Computed values

Q: What does MS0 give for La2ZnSi in Fm-3m?
A: The volume is 25.4 Å³ per atom.

Q: What does optPBE-vdW give for hexagonal BiFTe in P6_3mc, no. 186?
A: The volume is 28.3 Å³ per atom.

Q: What does r²SCAN give for Ruddlesden-Popper distrontium titanate in I4/mmm, no. 139 (sheared by +1.5% between the [001] and [110] axes)?
A: The lowest optical phonon frequency at Γ (imaginary shown as negative) is 118.3 cm^-1, the lattice thermal conductivity (κxx + κyy + κzz)/3 at 300 K is 6.375 W/mK, the basal-plane (⊥ c) lattice thermal conductivity at T = 300 K is 6.886 W/mK, the c-axis component of the lattice thermal conductivity tensor at 300 K is 5.354 W/mK and the lattice thermal conductivity (κxx + κyy + κzz)/3 at 300 K with one isotope per element is 6.400 W/mK.
As measured, Sr2TiO4 (I4/mmm) has a thermal conductivity of 2.9 W/(m K) (film, 200 nm, along c, 295 K, time-domain thermoreflectance).

Task: estimate the r²SCAN result for tetragonal Hg2In3Li3Te8 in P-4, no. 81.
Answer: ΔEf -0.63 eV/atom

Q: What does HSE06 give for triclinic Cd5SSeTe3 in P1, no. 1?
A: The calculated band gap Eg is 1.46 eV.

Task: estimate the PBEsol result for Rb2LiAlCl6 in Fm-3m.
Answer: ΔEf -1.85 eV/atom

Q: What does vdW-DF3-opt2 give for tetragonal cadmium orthosilicate in I4/mmm, no. 139?
A: The calculated minimum direct band gap is 1.930 eV.

Q: What does HSE06 give for trirutile zinc tantalate (uniaxially strained by +3% along [001])?
A: The calculated band gap Eg is 4.37 eV.
Experimentally, unstrained ZnTa2O6 (Pbcn) has a band gap of 4.36 eV.

Task: estimate the PBEsol result for rhombohedral Al5As2In3P6 in R3m, no. 160 (remark: without LO-TO splitting).
Answer: highest-frequency Γ mode without LO–TO splitting 456 cm^-1

Task: estimate the MACE-MPA-0 (machine-learned potential) result for cubic GaPd7 in Fm-3m, no. 225 (using the Pd7Sn cell parameters).
Answer: lowest optical phonon frequency at Γ (imaginary shown as negative) 17.85 cm^-1

Q: What does MACE-MPA-0 (machine-learned potential) give for tetragonal CaCl2I2Rb2 in I4/mmm, no. 139?
A: The incompressibility is 16 GPa.

Q: What does r2SCAN+rVV10 give for cubic Ag3V in Pm-3m, no. 221 (using the VPd3 cell parameters)?
A: The net magnetization is 0.90 μ_B/atom.